{"formula": "CoNiSi₂", "sg": "P2₁", "xc": "PET-OMAD-S (machine-learned potential)", "V/N [Å³/atom]": 10.8}
{"formula": "ordered Sn₀.₅Si₀.₅O₂", "sg": "Cmmm", "xc": "PBE", "V/N [Å³/atom]": 10.2}
{"formula": "BaTiTe₃", "sg": "P6₃/mmc", "xc": "PBE", "V/N [Å³/atom]": 32.5}
{"formula": "Pt₂Ni₂SiGe₃", "sg": "I4mm", "xc": "PBEsol", "V/N [Å³/atom]": 14.0}
{"formula": "ordered Hf₀.₅Ti₀.₅C", "sg": "R3̄m", "xc": "LDA", "V/N [Å³/atom]": 10.9}
{"formula": "Hg₂Zn₃S₃Se₂", "sg": "Cm", "xc": "Stillinger-Weber (force field)", "V/N [Å³/atom]": 22.9}
{"formula": "ScBN₂", "sg": "C2/m", "xc": "MACE-MPA-0 (machine-learned potential)", "V/N [Å³/atom]": 9.7}
{"formula": "Ti₄Ni₄SnGeSi₂", "sg": "Pm", "xc": "PBEsol", "V/N [Å³/atom]": 13.8}
{"formula": "SiC3", "sg": "P-4m2", "xc": "Tersoff (force field)", "V/N [Å³/atom]": 8.8}
{"formula": "Zn₂SnSiN₄", "sg": "Pc", "xc": "r2SCAN", "V/N [Å³/atom]": 11.8}
{"formula": "Si", "xc": "SevenNet-l3i5 (machine-learned potential)", "V/N [Å³/atom]": 20.4, "lab value": "volume 20.02 Å³/atom (diffraction)"}
{"formula": "GeSb₂SeTe₃", "sg": "R3m", "xc": "optB88-vdW", "V/N [Å³/atom]": 31.6}
{"formula": "Cs₄Sn₃PbI₁₂", "sg": "Im3̄m", "xc": "PBEsol", "V/N [Å³/atom]": 47.3}
{"formula": "Ga₄AlP₂As₃", "sg": "Cm", "xc": "LDA", "V/N [Å³/atom]": 21.2}
{"formula": "LaYO₂I₂", "sg": "Imma", "xc": "PBE+D3(BJ)", "V/N [Å³/atom]": 24.6}
{"formula": "ordered Zr₀.₅Hf₀.₅N", "sg": "P4/mmm", "xc": "r2SCAN", "V/N [Å³/atom]": 11.8}
{"formula": "FeTi₂S₄", "sg": "C2/m", "xc": "SevenNet-0 (machine-learned potential)", "V/N [Å³/atom]": 15.7}
{"formula": "KRb2AgCr2O8", "sg": "P-3m1", "xc": "vdW-DF-cx", "V/N [Å³/atom]": 16.7}
{"formula": "WMo₂", "sg": "Fmmm", "xc": "SevenNet-0 (machine-learned potential)", "V/N [Å³/atom]": 16.1}
{"formula": "MoP₄", "sg": "C2/c", "xc": "SevenNet-l3i5 (machine-learned potential)", "V/N [Å³/atom]": 16.4}
{"formula": "MoGeO₄", "sg": "Cmmm", "xc": "SevenNet-0 (machine-learned potential)", "remark": "not the ground state; doubtful: it relaxed to a cell whose proportions differ from the given one's by over 8%", "V/N [Å³/atom]": 10.9}
{"formula": "Sb₂S₃", "sg": "P3̄m1", "xc": "PBE+D3(BJ)", "V/N [Å³/atom]": 24.2, "lab value": "Sb2S3 (Pnma): volume 24.16 Å³/atom (diffraction)"}
{"formula": "SnGeSi₂O₈", "sg": "C2", "xc": "MACE-MPA-0 (machine-learned potential)", "V/N [Å³/atom]": 16.8}
{"formula": "Cd2SeTe", "sg": "P3m1", "xc": "r2SCAN", "V/N [Å³/atom]": 32.0}
{"formula": "Se", "sg": "C2", "xc": "LDA", "V/N [Å³/atom]": 23.0, "lab value": "Se (P21/c): volume 28.47 Å³/atom (173 K, diffraction)"}
{"formula": "ordered NbAs₀.₅P₀.₅", "sg": "Imm2", "xc": "PBEsol", "V/N [Å³/atom]": 16.3}
{"formula": "Ge2Si3", "sg": "C2/m", "xc": "LDA", "V/N [Å³/atom]": 20.6}
{"formula": "B₂Al₂AsPSb₂", "sg": "R3m", "xc": "MACE-MPA-0 (machine-learned potential)", "V/N [Å³/atom]": 20.5}
{"formula": "TiNbGe₄", "sg": "F222", "xc": "SevenNet-0 (machine-learned potential)", "V/N [Å³/atom]": 16.4}
{"formula": "RuSbS", "sg": "P21/c", "xc": "PET-OMAD-S (machine-learned potential)", "V/N [Å³/atom]": 18.1}
{"formula": "SnPtS₄", "sg": "C2/m", "xc": "LDA", "V/N [Å³/atom]": 19.7}
{"formula": "Fe₃Co₂Ni", "sg": "P4/mmm", "xc": "PBE", "V/N [Å³/atom]": 11.5}